First-principles data

Calculations on magnesium perchlorate [P2<sub>1</sub>/c] with r2SCAN yield a volume of 12.9 Å³ per atom. In experiments on it, the volume is 12.82 Å³/atom (296 K, diffraction).

With r2SCAN, we obtain for CGe<sub>8</sub>Ni<sub>32</sub>Si<sub>8</sub> [Pm] (no spin) a volume of 11.4 Å³ per atom.

Calculations on the (11-1) surface of Eu2Pd2In [C2/c] with RPBE yield an adsorption energy of C by RPBE of 3.39 eV.

Calculations on GaAs:Be (N_Be = 10^19.15 cm⁻³, T<sub>growth</sub> = 1000 °C, anion share = 0.7) with VASP (PBEsol with hybrid band edges) (remark: in holes, at the solubility limit) yield a log10 of the doping limit per cm³ of 20.36.

With r2SCAN, we obtain for H at an interstitial site in B<sub>5</sub>Ir<sub>2</sub>Re<sub>2</sub> [P6<sub>3</sub>/mmc] a binding energy of one added H atom of -0.84 eV, a volume that one added H atom takes up of 2.9 Å³ and a change of the cell's net moment with one H atom added of 0.00 μB.

Calculations on KLaSnH [Cmcm] with r2SCAN yield an energy of formation of -0.52 eV per atom.

With r2SCAN, we obtain for O<sub>6</sub>Ra<sub>3</sub>RhSc [C2/m] a density of 8.03 g/cm³ and a cohesive energy of 5.42 eV/atom.

Calculations on spinel magnesium scandium selenide with r2SCAN yield a net moment of 0.00 μB per atom.

With PBE, we obtain for NaBaPt [F-43m] an energy of formation of -0.37 eV per atom.

Calculations on F<sub>6</sub>HfNaRb [P-1] with LDA yield a volume of 13.4 Å³ per atom.

With our DFT code (r2SCAN, Freysoldt), we obtain for fourfold vacancy beside Mg in Y2O3 at Δμ(O) = −4 eV an optical depth of the first electron of 2.63 eV and a binding energy of 1.30 eV.

With r2SCAN+rVV10, against HSE06's band edges, we obtain for H at an interstitial site in 6R-lead iodide a defect's deepest level, from the nearer band edge of 1.43 eV, a defect's donor level, below the conduction-band bottom of 1.52 eV and an interstitial hydrogen's acceptor level above the valence-band top of 1.43 eV.